Calculations on a neutral tin vacancy (V$_\text{Sn}$) in SnIn$_2$Ti$_5$ (space group I4/mmm, No. 139) (40-atom cell) with r2SCAN meta-GGA yield an average displacement of first-nearest-neighbor atoms away from the defect site of -0.018 Å and a largest host-atom relaxation distance of 0.043 Å. With HSE06 hybrid DFT, we obtain for neutral niobium on the titanium site (Nb$_\text{Ti}$) in MoTiNb$_2$C$_4$ (space group I$\bar{4}$m2, No. 119) (32-atom cell, from the pure elements) (remark: doubtful: it includes the strain energy of another functional's geometry) a formation enthalpy of 0.75 eV. With GGA-PBEsol, we obtain for CuMn$_2$V$_6$Ti$_6$ (space group Fmmm, No. 69) a density of states N(E) averaged over approximately E$_F$ ± 0.4 eV of 1.260 states/eV per atom, a polycrystalline shear modulus in the Voigt-Reuss-Hill approximation of 49.36 GPa, a Young's modulus E in the Hill approximation of 134.5 GPa, a maximum phonon frequency at Γ (simulation cell) of 287.9 cm^-1, an enthalpy of mixing ΔH$_{mix}$ from the I4/mmm end members Ti$_2$V$_2$Mn and Ti$_2$V$_2$Cu of 2.931 meV atom⁻¹ and a VRH Poisson's ratio of 0.363. Calculations on substitutional phosphorus on the tin site (P$_\text{Sn}$) in kesterite copper zinc tin selenide (1 in 4) with GGA-PBEsol yield a substitution energy E$_{sub}$ of 1.60 eV. With PET-MAD-S 1.6 (machine-learned potential), we obtain for PbMgKCs (space group P2$_1$/m, No. 11) a polycrystalline shear modulus in the Voigt-Reuss-Hill approximation of 5.33 GPa, a Young's modulus E in the Hill approximation of 13.69 GPa and a VRH Poisson's ratio of 0.283. With DD-PBE0, we obtain for substitutional vanadium on the bismuth site in bismuth orthosilicate (Bi$_4$Si$_3$O$_{12}$) (space group I$\bar{4}$3d, No. 220) (1 in 8) (remark: doubtful) a calculated widest band gap in the vicinity of the Fermi level of 4.086 eV. Experimentally, undoped Bi4Si3O12 (I-43d) has an optical gap of 4.35 eV (single crystal, transmission cut-off wavelength). Calculations on cubic MoBaO$_3$ with PBEsol+SOC yield a density of states N(E) averaged over approximately E$_F$ ± 0.4 eV of 0.409 states/eV per atom. Calculations on a neutral arsenic vacancy (V$_\text{As}$) (site 2 of 3) in Al$_6$As$_5$Sb (space group C222, No. 21) (24-atom cell) with GGA-PBEsol yield a calculated highest occupied to lowest unoccupied eigenvalue gap of 0.000 eV. Calculations on a sheet of Sn3Se3S (space group P21/m) (2 layers) with rVV10 yield an ionization potential of 5.02 eV. With GGA-PBEsol, we obtain for a neutral Pt vacancy (site 4 of 4) in Sc2Pt9Zn (space group P4/mmm) (24-atom cell, from the pure elements) a formation enthalpy of 1.70 eV. With DFT-LDA, we obtain for substitutional bismuth on the tellurium site (Bi$_\text{Te}$) (site 2 of 3) in ZnCd$_2$Mg$_3$Te$_6$ (space group P$\bar{4}$m2, No. 115) (1 in 24) (remark: doubtful) a calculated widest band gap in the vicinity of the Fermi level of 0.713 eV. Calculations on Sc2CoGa (space group Fm-3m) with GGA-PBEsol (remark: not the ground state) yield a formation energy of -0.47 eV/atom. Calculations on Cd5HgS3Te2Se (space group Cm) with PET-OMAD-S (machine-learned potential) yield a B$_0$ of 50 GPa. With DD-r²SCANH, we obtain for substitutional selenium on the oxygen site (Se$_\text{O}$) in ZnNaKO$_2$ (space group C2/c, No. 15) (25% Se) a calculated widest band gap in the vicinity of the Fermi level of 4.353 eV and a calculated highest occupied to lowest unoccupied eigenvalue gap of 4.353 eV. Calculations on the PtSnO$_4$(110) surface (space group I4$_1$md, No. 109) (11.6 Å film) with HISS+SOC (remark: doubtful: it includes the strain energy of another functional's geometry) yield a surface energy γ of 1.91 J/m2. Calculations on the Pt$_2$GeSi(100) surface (space group Pmma, No. 51) (7.3 Å film) with SevenNet-l3i5 (machine-learned potential) yield a surface energy γ of 0.67 J/m2. Calculations on YLuGe2O7 (space group C2) with MACE-MPA-0 (machine-learned potential) yield a B$_0$ of 126 GPa. With GGA-PBEsol, we obtain for Co$_3$PdSiGe$_3$ (space group Cm, No. 8) a B$_0$ of 169 GPa. Calculations on substitutional beryllium on the tin site (Be$_\text{Sn}$) in LiNbO3-type zinc tin trioxide (1 in 8) with r2SCAN meta-GGA yield a cell spin magnetic moment of 2 μ_B and a maximum spin magnetic moment on a single atom of 0.319 μ_B. With r2SCAN meta-GGA, we obtain for Zr$_3$Hf$_3$C$_2$P$_2$ (space group Cm, No. 8) a formation energy of -1.18 eV/atom. Calculations on M'-LuTaO4 (space group P2/c) with DD-r²SCANH yield a calculated widest band gap in the vicinity of the Fermi level of 6.404 eV and a calculated highest occupied to lowest unoccupied eigenvalue gap of 6.404 eV. Calculations on SnTaTi$_2$ (space group P4/mmm, No. 123) with r2SCAN meta-GGA yield a unit cell dimension a of 3.423 Å, a cell length c of 6.188 Å, a mass density of 9.057 g/cm3, a mean nearest-neighbour distance of 2.851 Å and a smallest interatomic separation of 2.828 Å. Calculations on substitutional copper on the silver site (Cu$_\text{Ag}$) in BiAgLa$_2$ (space group P4/mmm, No. 123) (1 in 8) with MACE-MPA-0 (machine-learned potential) yield a substitution energy E$_{sub}$ of 0.47 eV. Calculations on a (110) thin film of Pd$_2$ZrMg (about 9 Å thick, with Ga for the outermost Mg) with GGA-PBEsol (remark: doubtful) yield a density of states N(E) averaged over approximately E$_F$ ± 0.2 eV of 0.628 states/eV per atom. Calculations on the Al$_2$AgZr$_2$(100) surface (space group P4/mbm, No. 127) (6.6 Å film) with HISS (remark: doubtful: it includes the strain energy of another functional's geometry) yield a surface energy γ of 2.02 J/m2. Calculations on substitutional zirconium on the hafnium site (Zr$_\text{Hf}$) in RuTaHf$_2$ (space group P4/mmm, No. 123) (1 in 16) with HSE06 hybrid DFT yield a density of states N(E) averaged over approximately E$_F$ ± 0.4 eV of 0.650 states/eV per atom. Calculations on half-Heusler TiPtGe (space group F-43m) with HSE06 hybrid DFT yield a B$_0$ of 174 GPa. Calculations on NbTaSnO$_6$ (space group Cm, No. 8) with r2SCAN meta-GGA yield a CBM effective mass of 1.05 m0. Calculations on a nanosheet of MoTiSe$_4$ (space group Cm, No. 8) (1 layer) with DFT-LDA yield a density of states N(E) averaged over approximately E$_F$ ± 0.2 eV of 0.568 states/eV per atom. With GGA-PBEsol, we obtain for substitutional tin on the arsenic site (Sn$_\text{As}$) in La$_6$As$_2$P$_3$Se (space group P$\bar{1}$, No. 2) (1 in 6) (remark: doubtful: the average over energy may be far from the value at the Fermi level itself, and can even change the other way) a density of states N(E) averaged over approximately E$_F$ ± 0.4 eV of 0.257 states/eV per atom. Calculations on the RhLaBa$_2$O$_6$(110) surface (space group Fm$\bar{3}$m, No. 225) (12.0 Å film) with HSE06 hybrid DFT yield a magnetic moment per atom of 0.20 Bohr magnetons per atom. With PBEsol+DMFT, we obtain for TaVPd6 (space group P4/mmm) a maximum PM-phase persistent d-shell moment of 2.632 μ_B and a largest unscreened (instantaneous) d-shell local moment of 2.946 μ_B.